monoclinic Ta₃MoAs₄P₄ (Cm), neutral point defect V_Ta (next to 5 As, 3 P and 3 Ta), 36-atom supercell / HSEsol / DOS within ~0.4 eV of E_F 0.249 states/eV per atom
orthorhombic H₂MnOCl₂ (Pnma) / hybrid DFT (HSE06) / enthalpy of formation -1.36 eV/atom [experiment: formation enthalpy = -786.7 kJ/mol (298 K, tensimetry)]
tetragonal TiNbSb (I4mm), (100) surface plane, film 7.0 angstroms in thickness / vdW-DF3-opt2 (remark: doubtful: it includes the strain energy of another functional's geometry) / surface energy 1.97 J/m2
Li2ThAs2 (P-3m1), Se substituting for As, 1 in 18 / DFT (r2SCAN) / a 4.292 Å / unit cell dimension c 6.998 Å / average of the 7 shortest interatomic distances from the doping site 2.865 Å / relative variation of the volume per atom -0.296 %